Simulation summary

We ran optB88-vdW on the (100) orthorhombic ordered Hf$_{0.5}$Ti$_{0.5}$Si surface (space group Pmn2$_{1}$) (film thickness 5.5 Å) and found that its electron work function is 4.18 eV. We ran DFT-PBE on a neutral Sn vacancy (10-fold site) in Pt2Sn3 (space group P63/mmc) (30-atom cell) (remark: doubtful) and found that its N(E) within ~0.4 eV of E$_{F}$ is 0.357 states/eV per atom. We ran r2SCAN+D3(BJ) on the (110) tetragonal ordered Cs$_{0.5}$K$_{0.5}$F surface (space group P4/mmm) (film thickness 11.4 Å) (remark: doubtful: it includes the strain energy of another functional's geometry) and found that its surface energy σ is 0.17 J m⁻². We ran DFT (LDA) on CaIrO3 (space group Cmcm) (remark: doubtful) and found that its near-E$_{F}$ spin polarization is -0.25 % and its maximum spin magnetic moment on a single atom is 0.010 μ_B. We ran DFT-PBEsol on the point defect $\mathrm{V_{O}}^{0}$ (12-fold site) in trigonal lanthanum yttrium oxide (space group P3m1) (30-atom simulation cell, with respect to the elemental phases) (remark: doubtful: it includes the strain energy of another functional's geometry) and found that its defect formation energy is 6.24 eV. When the (110) surface of monoclinic CoGe (space group C2/m) (7.1 Å film) is calculated with DFT-PBE, the average distance from each atom to its closest neighbor is 2.355 angstrom, the slab thickness d between the centres of the outermost atoms is 6.525 angstrom and the shortest interatomic distance is 2.333 angstrom. We ran DFT-PBEsol on S substituting for N in MoN (space group P63/mmc) (1 in 16) and found that its N(E) within ~0.4 eV of E$_{F}$ is 0.439 states/eV per atom. When the (10$\bar{1}$0) trigonal Zr$_{2}$HfN$_{3}$ surface (space group P$\bar{3}$m1) (film thickness 11.1 Å) is calculated with WC (remark: doubtful: it includes the strain energy of another functional's geometry), the surface energy σ is 2.88 J m⁻². When tetragonal TiHfSr$_{2}$O$_{6}$ (space group P4/mmm) is calculated with DFT-PBEsol, the atomic volume is 12.8 Å3/atom. We ran DFT-PBEsol on the (10$\bar{1}$0) hexagonal V$_{3}$Ta$_{2}$Si surface (space group P6$_{3}$/mmc) (film thickness 12.7 Å) and found that its surface energy σ is 3.03 J m⁻². When a 2D sheet of monoclinic ordered Cd$_{0.5}$Hg$_{0.5}$Br$_{2}$ (space group C2/m) (1-layer) is calculated with r2SCAN+rVV10, the computed minimum direct band gap is 2.589 eV. When MnLi2O3 (C2/m) is measured, the band gap is 2.17 eV (powder, diffuse reflectance). When layered MnLi$_{2}$O$_{3}$ (space group C2/m) is calculated with DFT-r2SCAN, the computed largest gap near E$_{F}$ is 2.749 eV and the computed E$_{gap}$ (HOMO-LUMO) is 2.749 eV.